Computed values

According to HSE06 hybrid DFT, plutonium hexaboride [P4/mmm, #123] has a net spin moment of 0.00 μ_B/atom.

At the rev-vdW-DF2 level, SnSc$_2$Te$_4$ [R$\bar{3}$m, #166] shows a calculated VBM–CBM gap of 0.00 eV.

At the HSE06 hybrid DFT level, Ta2CrZn [P4/mmm] shows a stiffness matrix element C13 of 142.7 GPa, a stiffness matrix element C33 of 260.1 GPa, a stiffness matrix element C44 of 87.80 GPa, a Poisson's ratio (Voigt–Reuss–Hill average) of 0.300, a polycrystalline longitudinal sound velocity of 4.942 km s⁻¹ and a v$_t$ (polycrystal) of 2.641 km s⁻¹.

According to EAM (force field), Mg$_2$ZrCu [P4/mmm, #123] has a Debye temperature (elastic) of 335.2 K.

According to r2SCAN meta-GGA, ZrNi$_3$Ge$_2$ [P6$_3$/mmc, #194] (cell parameters taken from TiNi$_3$Ge$_2$) has an average DOS within approximately ±0.4 eV of the Fermi level of 0.537 states/eV per atom.

When NiMoO4 (C2/m) is measured, the ordered moment is 1.45 μB (for Ni, 1.5 K, neutron powder diffraction). At the HSE06 hybrid DFT level, nickel(II) molybdate [Cmcm, #63] (spiral magnetic structure, 90° turn angle) shows a largest on-site spin moment of 1.709 μB and an energy measured from the state obtained with initially parallel spins of -4.168 meV per Ni atom.

According to DFT (PBEsol), CdPb4Te5 [I4/mmm] (remark: doubtful: the gap is so narrow that the bands may be inverted) has a reciprocal of the direction-averaged inverse hole effective mass of 0.145 mₑ.

According to DFT (PBEsol), SnSi$_7$C$_2$ [Cm, #8] has an average volume per atom of 16.9 Å³/atom.

According to r2SCAN+rVV10, Re$_2$MoTe$_6$ [C2/m, #12] (remark: doubtful: two programs disagree under rev-vdW-DF2) has a heat of formation of 0.00 eV atom⁻¹.

At the WC level, SrCa$_4$Mg [P4/mmm, #123] shows a lowest optical-branch frequency at the BZ center (negative for an imaginary mode) of 67.48 1/cm.

At the r2SCAN meta-GGA level, Ca$_2$PtZn$_2$ [Immm, #71] (remark: doubtful: it includes the strain energy of another functional's geometry) shows a heat of formation of -0.61 eV atom⁻¹.

At the DFT (PBEsol) level, CaLi$_4$P$_2$ [Cmmm, #65] shows a reflectance R at λ = 589 nm of 32.01 %, a real refractive index (589 nm) of 2.254, an extinction coefficient κ (λ = 589 nm) of 1.635, a real refractive index (193 nm) of 1.260 and an extinction coefficient κ (λ = 193 nm) of 1.635.

According to DFT (PBEsol), InAgSe$_2$ [P$\bar{4}$2$_1$m, #113] has a G$_{VRH}$ of 13.45 GPa, a Young's modulus (Voigt–Reuss–Hill average) of 37.30 GPa, a stiffness matrix element C11 of 71.12 GPa, a stiffness matrix element C12 of 49.56 GPa, a stiffness matrix element C13 of 42.26 GPa and a stiffness matrix element C33 of 84.82 GPa.

According to r2SCAN+D3(BJ)-ATM, ScPtAgAl [F$\bar{4}$3m, #216] (cell parameters taken from ScPtCuAl) has an average DOS within approximately ±0.2 eV of the Fermi level of 0.407 states/eV per atom and an average Fermi velocity of 6.170 10⁵ m/s.

At the r2SCAN meta-GGA level, Au$_2$CdGeS$_4$ [Pmn2$_1$, #31] shows a heat of formation of -0.31 eV atom⁻¹.

At the r2SCAN meta-GGA level, Cd6SSeTe4 [P-3m1] shows a heat of formation of -0.46 eV atom⁻¹.

At the DFT-LDA level, V3Cr3RhGa [R3] shows a calculated VBM–CBM gap of 0.00 eV.

According to MACE-MPA-0 (machine-learned potential), Ti$_6$ZnSn [P4/mmm, #123] (ε_[001] = -3%, uniaxial) has an average volume per atom of 17.0 Å³/atom.

At the AM05 level, HfTiPd2Ni2Al2 [Pmn21] shows a calculated VBM–CBM gap of 0.00 eV.

At the r2SCAN+rVV10 level, MgSn3O4 [P4mm] shows an average electron effective mass of 0.48 mₑ.

According to r2SCAN meta-GGA, ZnAl$_2$GeO$_6$ [P$\bar{6}$m2, #187] has a calculated density of 4.603 g/cc, a mean NN distance of 1.846 Å, a unit-cell parameter a of 3.125 Å, a lattice parameter c of 12.28 Å and a mean bond length between the Al site and its 6 nearest neighbours of 2.038 Å.

According to AK13, NaLiMgZrSe$_4$ [P2/m, #10] (ε_[100] = -1.5%, uniaxial) (remark: doubtful) has an average electron effective mass of 0.68 mₑ.

According to SevenNet-l3i5 (machine-learned potential), RhNi$_4$ [I4/mmm, #139] (under biaxial strain of +1% in the (001) plane) has an average volume per atom of 11.7 Å³/atom.

At the DFT (PBEsol) level, HfTa2WO10 [P4] (at 10 GPa) (remark: doubtful: two programs disagree under PBEsol) shows an extinction coefficient κ (λ = 193 nm) of 1.460.

According to r2SCAN meta-GGA, Na$_2$GeMoN$_4$ [I$\bar{4}$, #82] has a calculated VBM–CBM gap of 2.06 eV.

At the r2SCAN meta-GGA level, WPtNi$_4$Si$_6$ [P4mm, #99] shows an average DOS within approximately ±0.4 eV of the Fermi level of 0.303 states/eV per atom.

At the r2SCAN+D3(BJ) level, C$_8$H$_{10}$N$_2$O$_6$ [P1, #1] shows an average electron effective mass of 4.94 mₑ.

At the WC level, ε-tricobalt nitride (ISPIN = 1) (remark: doubtful: it includes the strain energy of another functional's geometry) shows a total energy with respect to the ferromagnetically initialised solution of 12.89 meV per Co atom.

According to HSE06 hybrid DFT, MnNi$_2$Al$_4$ [R$\bar{3}$m, #166] has a calculated VBM–CBM gap of 0.00 eV.

At the DFT-LDA level, Hf3Ta4TiSi4 [Amm2] (+2% biaxial strain in the (001) plane) shows an average DOS within approximately ±0.4 eV of the Fermi level of 0.572 states/eV per atom.

As measured, unstrained Sr2CuF6 (Cmce) has a volume of 14.88 Å³/atom (diffraction). According to r2SCAN meta-GGA, Sr2CuF6 [Cmce] (+0.5% uniaxial strain along [100]) has an average volume per atom of 15.0 Å³/atom.

According to RS-DDH, Ga$_5$AlP$_5$As [P3m1, #156] has a calculated VBM–CBM gap of 1.73 eV.